| formula | space group | system | method | result | lab value |
|---|---|---|---|---|---|
| PbMnI4 | R-3m | on the lattice of PbCdI4 | PBE+D3(BJ) | c44 4.96 GPa; largest local spin magnetic moment μ_spin 4.502 Bohr magnetons; Poisson's ratio from the Hill-averaged bulk and shear moduli 0.263 | - |
| hexagonal LaBr3 | P63/m | +2.4% biaxial strain in the (0001) plane | GW (G0W0@PBE) | calculated bandgap 5.97 eV | unstrained LaBr3 (P63/m): band gap = 5.9 eV |
| Ba2BiTaO6 | C2/m, no. 12 | ε_biax = -1% in the (100) plane | DFT-PBEsol | atomic volume 15.5 Å³ per atom | - |
| Mn2GaAlGe2 | P4mm | -0.8% biaxial strain in the (110) plane | DFT-PBE | calculated bandgap 0.00 eV | - |
| CoTiO3 | R-3 | -1.5% biaxial strain in the (10-10) plane | MACE-MPA-0 (machine-learned potential) | E_strained − E_unstrained 3.913 meV per atom; mean in-plane normal stress in the tension-positive convention -3.941 GPa | - |
| Ba2TiRuO6 | Amm2 | - | MACE-MPA-0 (machine-learned potential) | bulk elastic modulus 134 GPa | - |
| Si5GeN8 | Cc | +4.5% shear strain between [001] and [010] | DFT-r2SCAN | calculated lowest direct bandgap 4.706 eV | - |
| Cd2STe | P3m1, no. 156 | P3m1-ordered, unlike-pair fraction 12% | Stillinger-Weber (force field) | atomic volume 29.1 Å³ per atom | - |
| L12 TaCo3 | Pm-3m | -1.5% biaxial strain in the (111) plane | DFT-PBEsol | density of electronic states g(E) within roughly 0.2 eV on either side of the Fermi level 0.956 states/eV per atom; Fermi velocity averaged over the Fermi surface 2.601 10⁵ m/s; mean in-plane normal stress in the tension-positive convention -9.625 GPa | - |
| Zr4S7Se | R3m, no. 160 | - | PET-OMat-S (machine-learned potential) | atomic volume 24.3 Å³ per atom | - |
| hafnium germanate | I-4m2, no. 119 | cell parameters taken from HfTiO4 | DFT-PBE | bulk elastic modulus 151 GPa | unstrained HfGeO4 (I41/a): bulk modulus = 242 GPa |
| W2Mo2Se3Te5 | P3m1, no. 156 | ε_biax = -1.6% in the (0001) plane | rev-vdW-DF2 | calculated lowest direct bandgap 0.428 eV | - |